Simulation summary

Calculations on NaTlIn2Cl4 (space group P2/m) with GW (G₀W₀@HSE06) yield a calculated smallest direct gap of 2.930 eV.

Calculations on MnPd2 (space group Immm) with DFT (r2SCAN) (remark: not the ground state; doubtful; without LO-TO splitting) yield a highest zone-center phonon frequency of 203 cm⁻¹.

With HISS, we obtain for Ga4P3As (space group P3m1) (-0.5% equibiaxial strain in (11-20)) a calculated smallest direct gap of 2.119 eV.

Calculations on Li2CdSnBr6 (space group R3) with DFT (r2SCAN) yield a static dielectric constant of 17.

With r2SCAN+rVV10+SOC, we obtain for Pb2TiNbO6 (space group P4/mmm) a volume of 13 Å³ per atom.

Calculations on In3Al2N4As (space group R3m) (-3% equibiaxial strain in (10-10), other strain components zero) with DFT-PBEsol (remark: without LO-TO splitting) yield a highest zone-center phonon frequency of 767 cm⁻¹.

With hybrid DFT (HSE06), we obtain for MgK2ZnF6 (space group Fm-3m) a calculated smallest direct gap of 8.183 eV.

Calculations on YPd2Ga (space group P63/mmc) (9 GPa) with hybrid DFT (HSE06) yield a density of states within about 0.2 eV of the Fermi level of 0.435 states/eV per atom.

Experimentally, TiSe (Pnma) has a volume of 17.56 Å³/atom (diffraction). With BEEF-vdW, we obtain for titanium monoselenide (space group Pnma) a volume of 18 Å³ per atom.

With evGW@r2SCAN, we obtain for SrZnB2O5 (space group C2) a calculated band gap of 7.3 eV.

With DFT-PBEsol, we obtain for Li3Tl2Br5 (space group C2/m) a highest zone-centre vibration of the computed cell of 344.1 cm⁻¹.

Calculations on KTlH2F4 (space group I422) with DFT-PBEsol yield a mean electron effective mass of 0.91 electron masses.